DFT results

## SiTa (I4̄m2, tetragonal)
vdW-DF-cx results
remark: doubtful: it includes the strain energy of another functional's geometry
formation energy: 0.1 eV/atom

## Sr₂TiRuO₆ (P4/mbm, tetragonal), (001)-plane biaxial strain: +2%
PBE results
lattice constant a: 5.661 Å
lattice constant c: 7.875 Å
density: 5.528 g/cm³
mean distance to the nearest neighbour: 2.113 Å
shortest distance from Ru to its first shell of neighbours: 1.995 Å
longest distance from Ru to its first shell of neighbours: 2.029 Å

## Hg₅Se₂Te₃ (C2, monoclinic)
PBE+D3(BJ) results
calculated band gap: 0.0 eV

## As₂S₃ (C2/m, monoclinic)
MACE-MPA-0+D3(BJ) (machine-learned potential) results
shear modulus (Hill average): 12.67 GPa
Young's modulus (Hill average): 32.54 GPa
Poisson's ratio (Hill average): 0.284
experiment: As2S3 (amorphous): shear modulus = 6.24 GPa (glass, listed for glass transition range), Poisson's ratio = 0.295; As2S3 (amorphous, glass): Young's modulus = 15.8 GPa

## Ni₃S₄ (Fd3̄m, cubic), (001)-plane biaxial strain: -2.4%
WC results
density of states within about 0.4 eV of the Fermi level: 0.560 states/eV per atom

## Mg₃Au (P6₃/mmc, hexagonal)
PET-MAD-S 1.6 (machine-learned potential) results
volume: 19 Å³/atom
experiment: volume = 19.72 Å³/atom (diffraction)

## PrAuCd (P6₃/mmc, hexagonal)
PBE results
density of states within about 0.2 eV of the Fermi level: 1.954 states/eV per atom
spin polarisation near the Fermi level: 63.51 %
largest spin moment on one atom: 2.104 μB

## ScBi₂FeO₆ (R3, rhombohedral)
PBEsol results
remark: without LO-TO splitting
highest zone-center phonon frequency: 633 cm-1

## antifluorite Li₂Se
PBE results
lowest optical phonon at the zone centre (negative if imaginary): 272.9 cm⁻¹

## CdZnGa₄O₈ (F4̄3m, cubic)
vdW-DF-cx results
remark: doubtful
hole mass (harmonic mean over directions): 1.927 m_e

## CdNiO₂ (P3m1, trigonal)
MACE-MPA-0 (machine-learned potential) results
remark: doubtful: it relaxed to a cell whose proportions differ from the given one's by over 8%
lowest optical phonon at the zone centre (negative if imaginary): 75.66 cm⁻¹

## Al3As2Bi (P3m1)
PET-MAD-S 1.6 (machine-learned potential) results
volume: 26 Å³/atom

## In₂GaAlO₆ (R3, rhombohedral), +3% strain applied along the [0001] axis
PBE results
volume: 11 Å³/atom

## BaS₂ (Cmmm, orthorhombic)
LDA results
calculated band gap: 0.8 eV
experiment: BaS2 (C2/c): band gap = 2.72 eV (nanostructure, diffuse reflectance)

## Ga₆P₄SbAs (Pm, monoclinic)
PBEsol results
calculated smallest direct gap: 0.437 eV

## W₃Mo₃B₂P₂ (Amm2, orthorhombic), (001)-plane biaxial strain: +2%
SCAN results
calculated band gap: 0.0 eV